DFT results

With hybrid DFT (HSE06), we obtain for LaN2 in I4/mmm, no. 139 a theoretical energy gap of 0.00 eV.

Calculations on Sr2AuP in Fm-3m with SOGGA11 (remark: doubtful) yield a static dielectric constant of 44.2.

With SevenNet-0 (machine-learned potential), we obtain for Ba8SiGe3O16 in Pm, no. 6 a ΔEf of -2.64 eV per atom.

Calculations on ScGaAl2N4 in Pmm2, no. 25 (+1.5% biaxial strain in the (001) plane) with vdW-DF2 yield a volume per atom of 12.5 Å³ per atom.

Calculations on Mg2Cd3Se2S3 in Cm, no. 8 with hybrid DFT (HSE06) yield a theoretical energy gap of 2.52 eV.

With DFT-PBEsol, we obtain for In3Ga2As4Sb in R3m, no. 160 (at 1.5 GPa) a lowest zone-centre optic mode frequency (negative when imaginary) of 25.42 1/cm.

With DFT-PBEsol, we obtain for Cd2HgZn3Se6 in P3m1, no. 156 a bulk modulus B0 of 56 GPa.

Calculations on ZrIrP in F-43m, no. 216 with MN15-L yield an average electron effective mass of 0.45 mₑ.

Calculations on InLa2 in I4/mmm, no. 139 with DFT-PBEsol yield a ρ of 7.395 g/cm³, an average nearest-neighbor distance ⟨dNN⟩ of 3.346 Å, an a-axis lattice constant of 4.159 Å, a cell length c of 10.19 Å and an average distance from the In site to its 8 nearest neighbors of 3.380 Å.

Calculations on Sc2Co in I4/mcm with PET-OMat-S (machine-learned potential) yield a ΔEf of -0.26 eV per atom. Experimentally, Sc2Co (I4/mcm) has a formation enthalpy of -80.09 kJ/mol, or -0.2767 eV/atom (powder, direct synthesis calorimetry).

With hybrid DFT (HSE06), we obtain for BaNbP2O8 in C2/m, no. 12 a G_VRH of 34.27 GPa, a VRH Young's modulus of 87.59 GPa, a Poisson's ratio (Hill) of 0.278, a polycrystalline longitudinal sound velocity of 5.322 km s⁻¹, a vt (polycrystal) of 2.952 km s⁻¹ and a θD^el of 398.9 K.

With DFT (LDA), we obtain for Mg2SnSiO6 in R3, no. 146 an average electron effective mass of 0.39 mₑ.

With hybrid DFT (HSE06), we obtain for InGa2Sn in P4/mmm, no. 123 (remark: doubtful) an average Fermi velocity of 12.18 10⁵ m/s.

Calculations on Li5Cu in P4/mmm with hybrid DFT (HSE06) yield a theoretical energy gap of 0.00 eV.

Calculations on Mg2SeTe in P3m1, no. 156 (at 1.5 GPa) with mBEEF yield a volume per atom of 28.8 Å³ per atom.

With DD-RSH-CAM+SOC, we obtain for Y2HfZrN2O4 in C2, no. 5 a theoretical energy gap of 4.27 eV.